crystal & symmetry & case & observed & method & remark & cell volume per atom [Å³/atom] \\
\hline
monoclinic Pt$_3$Si & - & - & - & HSE06 hybrid DFT & - & 14.7 \\
SrAuZnGa$_2$ & I$\bar{4}$m2, No. 119 & - & - & HSE06 hybrid DFT & - & 21.2 \\
Cu$_2$Al$_3$ & P$\bar{3}$m1, No. 164 & - & - & r2SCAN meta-GGA & - & 14.5 \\
Mg$_3$Pt$_6$CoNi$_2$ & C2/m, No. 12 & - & - & HSE06 hybrid DFT & doubtful & 14.5 \\
ZnV$_2$Ga$_4$ & I4/mmm, No. 139 & - & - & GGA-PBEsol & - & 15.1 \\
MoP2 & Cmc21 & +1% biaxial strain in the (100) plane & - & DFT-LDA & - & 14.4 \\
ordered Cd$_{0.5}$Zn$_{0.5}$SnAs$_2$ & I$\bar{4}$, No. 82 & at 1.5 GPa & - & PBE0-1/3 & - & 26.0 \\
LaNbO$_4$ & Cmc2$_1$, No. 36 & - & LaNbO4 (C2/c): volume = 13.85 Å³/atom (diffraction) & B3LYP & - & 14.1 \\
ordered Al$_{0.25}$In$_{0.75}$Se$_2$ & Cm, No. 8 & - & - & PET-OMat-S+D3(BJ) (machine-learned potential) & - & 24.7 \\
Ti$_4$GaPb & P$\bar{6}$m2, No. 187 & - & - & PET-MAD-S 1.6 (machine-learned potential) & - & 17.6 \\
NbPt$_2$ & Immm, No. 71 & - & volume = 15.60 Å³/atom (diffraction) & HISS & - & 15.5 \\
WFeCoSi & F$\bar{4}$3m, No. 216 & - & - & BEEF-vdW & - & 12.3 \\
K$_2$HgTe & Fm$\bar{3}$m, No. 225 & - & - & PET-OMat-S (machine-learned potential) & - & 37.1 \\
Mg2Sc2Cu & I4/mmm & - & - & r2SCAN meta-GGA & - & 20.7 \\
Mg$_2$VAs$_3$ & Cmc2$_1$, No. 36 & - & - & GGA-PBEsol & - & 24.6 \\
B2 MnRh & - & - & volume = 14.10 Å³/atom (diffraction) & r²SCAN+rVV10 & - & 13.7 \\
NiCN$_2$ & P$\bar{6}$m2, No. 187 & at 16 GPa & NiCN2 (P63/mmc) at ambient pressure: volume = 9.98 Å³/atom (293 K, diffraction) & PET-OMat-S (machine-learned potential) & - & 8.7 \\
Al$_2$Ga$_2$P$_2$BiSb & Pmm2, No. 25 & - & - & GGA-PBEsol & - & 24.9 \\
Ta$_2$Pd & P4/nmm, No. 129 & - & - & vdW-DF3-opt2 & - & 16.9 \\
TiRh$_4$Pt & F$\bar{4}$3m, No. 216 & - & - & r2SCAN meta-GGA & - & 15.0 \\
KNiF$_2$Cl$_2$ & P4/mmm, No. 123 & - & - & r2SCAN meta-GGA & - & 18.5 \\
SrSi2-type BaSi$_2$ & - & - & BaSi2 (P-3m1): volume = 25.20 Å³/atom (diffraction) & r2SCAN meta-GGA & - & 25.5 \\
TiRhAu & C2/c, No. 15 & - & - & GGA-PBEsol & - & 15.2 \\
BaNbP2O8 & C2/m & +0.75% uniaxial strain along [100] & - & MACE-MPA-0 (machine-learned potential) & - & 15.5 \\
Sc$_3$AlC & P6$_3$/mmc, No. 194 & - & - & MS-PBEl & - & 19.1 \\
B2 RuAl & Pm-3m & -4.5% uniaxial strain along [111] & unstrained RuAl (Pm-3m): volume = 13.39 Å³/atom (diffraction) & GGA-PBEsol & - & 12.9 \\
4H-SnS$_2$ & - & at 6 GPa & - & r²SCAN+D3(BJ) & - & 20.3 \\
TaZn3 & P4/mmm & - & - & vdW-DF3-opt2 & - & 14.7 \\
SrNiCu$_2$ & R3m, No. 160 & - & - & AM05 & - & 18.8 \\
ordered In$_{0.25}$Ga$_{0.75}$Sb$_{0.25}$As$_{0.75}$ & Pm, No. 6 & - & - & r2SCAN meta-GGA & - & 25.6 \\
CaPdGeSi2 & I4mm & - & - & HSE06 hybrid DFT & - & 18.3 \\
AuLi$_2$Zn & F$\bar{4}$3m, No. 216 & - & - & WC & - & 14.3 \\